First-principles data

Compound  Symmetry  System  Method  Result  lab value
rhombohedral Sc2GaAlO6 (scandium gallium aluminum oxide)  R3, no. 146  -  SevenNet-0+D3(BJ) (machine-learned potential)  elastic constant C44 86.84 GPa; Poisson's ratio (Hill average) 0.307; longitudinal speed of sound in a polycrystal 8.469 km/s; transverse speed of sound in a polycrystal 4.467 km/s; elastic Debye temperature 680.1 K  -
tetragonal BaCaPd4Sb4 (barium calcium palladium antimonide)  I4/mmm, no. 139  lattice parameters set to BaCaPd4As4 values  vdW-DF-C09  density of states within about 0.2 eV of the Fermi level 0.288 states/eV per atom  -
trigonal intermetallic Au2CuInSn  P3m1, no. 156  -  PET-OMAD-S (machine-learned potential)  bulk modulus 91 GPa  -
trigonal Ge2SbAuTe5  P3m1, no. 156  -  PBE  lattice constant a 4.250 Å; lattice constant c 16.16 Å; density 7.239 g/cm³; mean distance to the nearest neighbour 2.949 Å; shortest distance from Au to its first shell of neighbours 2.813 Å; longest distance from Au to its first shell of neighbours 2.983 Å  -
rhombohedral Zr5CN4  R-3m, no. 166  -  PBEsol  energy of formation -1.97 eV/atom  -
rhombohedral germanium telluride  -  -  PET-MAD-S 1.6 (machine-learned potential)  volume 27.9 Å³/atom  GeTe (Fm-3m): volume = 26.81 Å³/atom (diffraction)
Ta4BC  P4/mcc  -  optB88-vdW  density of states within about 0.4 eV of the Fermi level 0.436 states/eV per atom  -
rhombohedral ordered GaTe0.5Se0.5  R3m, no. 160  -  PBE+D3(BJ)  volume 27.3 Å³/atom  -
orthorhombic intermetallic Co3Cu2  Immm, no. 71  under uniaxial strain of +0.8% in the [100] direction  LDA  density of states within about 0.2 eV of the Fermi level 1.062 states/eV per atom; spin polarisation near the Fermi level -65.66 %; largest spin moment on one atom 1.456 μB; energy relative to the unstrained cell 0.417 meV/atom; uniaxial stress, positive in tension 1.923 GPa  -
cubic cesium tin bromide  Pm-3m, no. 221  -  r2SCAN  calculated smallest direct gap 0.498 eV  -
rhombohedral Cd2PI  R3m, no. 160  (0001) in-plane biaxial strain of -1.5%  PBEsol  energy relative to the unstrained cell 4.799 meV/atom; mean in-plane stress, positive in tension -1.627 GPa  -
monoclinic W3MoS6Te2  Pm, no. 6  -  r2SCAN+D3(BJ)  volume 20.0 Å³/atom  -